ZnGeCl₆, two-dimensional structure / DFT-LDA / EA 5.31 eV
Hf2Zr2N3 in R3m / MACE-MPA-0 (machine-learned potential) / average volume per atom 13.6 Å^3/atom
trigonal Re₂Cr in P3̄m1, #164 / GGA-PBEsol / average volume per atom 13.7 Å^3/atom
CeCdCuO4 in I4mm, +1.5% uniaxial strain along [110], other dimensions held / r2SCAN meta-GGA / average DOS within approximately ±0.2 eV of the Fermi level 0.123 states/eV per atom / strain-induced change in total energy 2.578 meV per atom / uniaxial stress σ (positive in tension) 4.899 GPa
tetragonal TiZrN₂ in P4/mmm, #123, external pressure of 2 GPa / GGA-PBE / average volume per atom 10.9 Å^3/atom
Fe4GeSi3 in R3, +3% biaxial strain in the (0001) plane, other dimensions held / GGA-PBEsol / mean NN distance 2.310 Å / shortest Ge nearest-neighbour distance 2.315 Å / first-shell Ge bond distance (max.) 2.848 Å
hexagonal CrSi₂ in P6₄22, #181, -2.4% strain applied along the [0001] axis / DFT-LDA (remark: doubtful: the gap is so narrow that the bands may be inverted) / conduction-band effective mass 0.81 m0; vs observed: unstrained CrSi2 (C40, P6222): electron mass 7 m_e (density-of-states, approximate)
CoN in F-43m, -3.6% uniaxial strain along [111] / PET-OMAD-S (machine-learned potential) / average volume per atom 9.2 Å^3/atom
tetragonal CuInBi in I4mm, #107, lattice parameters set to CuInSn values / rev-vdW-DF2 / computed bandgap 0.00 eV
CdHgSSe in P3m1 / GGA-PBE / softest optical mode frequency at q = 0 (negative if unstable) 28.88 1/cm
trigonal In₂GaSb₃ in P3m1, #156 / SevenNet-l3i5 (machine-learned potential) / bulk modulus B0 35 GPa
Hf3ZrO8 in P-4m2, +1.6% biaxial strain in the (110) plane / GGA-PBE / conduction-band effective mass 1.03 m0
BaSrHfSnO6 in Pmmm, +1.6% uniaxial strain along [010], other dimensions held / r²SCAN+SOC (remark: doubtful) / hole effective mass (harmonic mean over directions) 1.225 m0
orthorhombic Si₂GeO₆ in C222, #21, +1% equibiaxial strain in (010) / HSE06@PBE / computed bandgap 6.60 eV
cubic CoGe in F4̄3m, #216 / DFT-LDA / enthalpy of formation 0.56 eV per atom
hexagonal CaLi₅ in P6/mmm, #191 / DFT-LDA / bulk modulus B0 18 GPa
As₂S₃, two-dimensional structure / GGA-PBEsol / softest optical mode frequency at q = 0 (negative if unstable) 33.71 1/cm
rutile WO₂ / GGA-PBEsol / enthalpy of formation -2.04 eV per atom; vs observed: WO2 (P21/c): formation enthalpy -589.6 kJ/mol (298 K, Kubaschewski thermochemical tables)
tetragonal HfNi₆Al in P4/mmm, #123 / MACE-MPA-0 (machine-learned potential) / average volume per atom 12.1 Å^3/atom
trigonal HfSSe in P3m1, #156, P3m1 site ordering, fraction of unlike pairs = 38% / MACE-MPA-0+D3(BJ) (machine-learned potential) / average volume per atom 22.9 Å^3/atom
trigonal Sn₃SSe₅ in P3m1, #156 / PET-OMat-S+D3(BJ) (machine-learned potential) / C44 8.31 GPa / isotropic Poisson ratio (VRH) 0.274
trigonal RuWCN in P3m1, #156 / MS2 (remark: doubtful: it includes the strain energy of another functional's geometry) / enthalpy of formation 0.20 eV per atom
monoclinic Nb₂TiWO₈ in Cm, #8 / r2SCAN meta-GGA / a-axis length 12.50 Å / cell parameter along the b axis 3.989 Å / lattice parameter c 6.394 Å / density 5.961 g/cm³ / mean NN distance 1.916 Å / β angle of the conventional unit cell 107.6 °
rhombohedral Ti₄FeIr₂Ni in R3̄m, #166 / MACE-MPA-0 (machine-learned potential) / softest optical mode frequency at q = 0 (negative if unstable) 36.53 1/cm